{"compound": "2H-tin(IV) sulfide", "space_group": "P-3m1, No. 164", "system": "+1% uniaxial strain along [1-100]", "expt.": "unstrained SnS2 (hexagonal, P-3m1): band gap 2.3 eV", "method": "PBE+D3(BJ)", "calculated energy band gap [eV]": 1.17}
{"compound": "tetragonal bismuth oxide iodide", "space_group": "P4/nmm, No. 129", "expt.": "band gap 1.77 eV", "method": "GW (G0W0@PBE)", "calculated energy band gap [eV]": 2.43}
{"compound": "Au2P", "space_group": "Fd-3m, No. 227", "method": "revTPSS", "calculated energy band gap [eV]": 0.00}
{"compound": "Mn3PtC", "space_group": "P-4m2, No. 115", "method": "GGA-PBEsol", "calculated energy band gap [eV]": 0.00}
{"compound": "2H-lead(II) iodide", "system": "-2.4% biaxial strain in the (0001) plane", "expt.": "unstrained PbI2 (hexagonal, P-3m1): band gap 2.3 eV (300 K, direct)", "method": "HSE06@PBE", "calculated energy band gap [eV]": 2.82}
{"compound": "Lu2ZnS4", "space_group": "Fd-3m, No. 227", "system": "on the lattice of Lu2CdS4", "expt.": "unstrained Lu2ZnS4 (olivine type, Pnma): band gap 3.7 eV", "method": "HSE06@PBE", "calculated energy band gap [eV]": 1.79}
{"compound": "zinc-blende AlP", "space_group": "F-43m", "system": "-3% biaxial strain in the (110) plane, other dimensions held", "expt.": "unstrained AlP (F-43m): band gap 2.45 eV (300 K)", "method": "GW (G0W0@PBE)", "calculated energy band gap [eV]": 2.02}
{"compound": "ordered Sn0.25Ge0.5Si0.25O2", "space_group": "C2, No. 5", "system": "-1.5% biaxial strain in the (100) plane", "method": "HSE06@PBE", "calculated energy band gap [eV]": 4.74}
{"compound": "GaAl3Sb4", "space_group": "Pmm2", "method": "LAK", "calculated energy band gap [eV]": 0.00}
{"compound": "WPt", "space_group": "P4/mmm, No. 123", "system": "-4.5% uniaxial strain along [110], other dimensions held", "method": "revPBE+SOC", "calculated energy band gap [eV]": 0.00}
{"compound": "Cd2SSe", "space_group": "I212121", "system": "-2% biaxial strain in the (001) plane", "method": "TPSS", "calculated energy band gap [eV]": 0.97}
{"compound": "ordered In0.5Ga0.5Se0.5Te0.5", "space_group": "R3m, No. 160", "system": "+1.5% biaxial strain in the (0001) plane", "method": "LDA", "calculated energy band gap [eV]": 0.19}
{"compound": "silver aluminum oxide (AgAlO2)", "space_group": "R-3m, No. 166", "expt.": "band gap 3.2 eV (3-layer polytype, powder, diffuse reflectance)", "method": "r²SCAN", "calculated energy band gap [eV]": 1.43}
{"compound": "Zr2HfCN2", "space_group": "I4/mmm", "system": "on the lattice of Ti2HfCN2", "method": "AM05", "calculated energy band gap [eV]": 0.00}
{"compound": "zinc metasilicate (ZnSiO3)", "space_group": "Cm, No. 8", "system": "+2% uniaxial strain along [001]", "method": "HSE06+D3(BJ)", "calculated energy band gap [eV]": 2.85}
{"compound": "HfSnS3Se", "space_group": "P3m1, No. 156", "method": "GW (G0W0@LDA)", "calculated energy band gap [eV]": 1.05}
{"compound": "rutile germania", "space_group": "P42/mnm, No. 136", "expt.": "band gap 4.68 eV (rutile)", "method": "GGA-PBE", "calculated energy band gap [eV]": 1.25}
{"compound": "ZrSnS4", "space_group": "Pc, No. 7", "method": "GW (G0W0@PBE)", "calculated energy band gap [eV]": 0.76}
{"compound": "CaCu5", "space_group": "P6/mmm", "system": "+1% biaxial strain in the (11-20) plane, other dimensions held", "method": "GGA-PBEsol", "calculated energy band gap [eV]": 0.00}
{"compound": "ordered Sc1.5Al1.5YN4", "space_group": "Cm, No. 8", "system": "-2.4% biaxial strain in the (010) plane", "method": "GLLB-SC", "calculated energy band gap [eV]": 2.34}
{"compound": "rhombohedral aluminium carbide", "space_group": "R-3m, No. 166", "expt.": "band gap 3.0 eV (approximate value)", "method": "GW (G0W0@PBEsol)", "calculated energy band gap [eV]": 2.12}
{"compound": "spinel CdY2Se4", "space_group": "Fd-3m", "system": "+1.5% shear strain between [110] and [001]", "method": "GGA-PBEsol", "calculated energy band gap [eV]": 0.45}
{"compound": "ordered Mg0.25Cd0.25Zn0.5O", "space_group": "Amm2, No. 38", "system": "+1.5% uniaxial strain along [010]", "method": "GW (G0W0@PBE)", "calculated energy band gap [eV]": 1.58}
{"compound": "LaNiO3", "space_group": "R-3c, No. 167", "expt.": "band gap 0 eV (a metal, no gap)", "method": "r²SCAN", "calculated energy band gap [eV]": 0.00}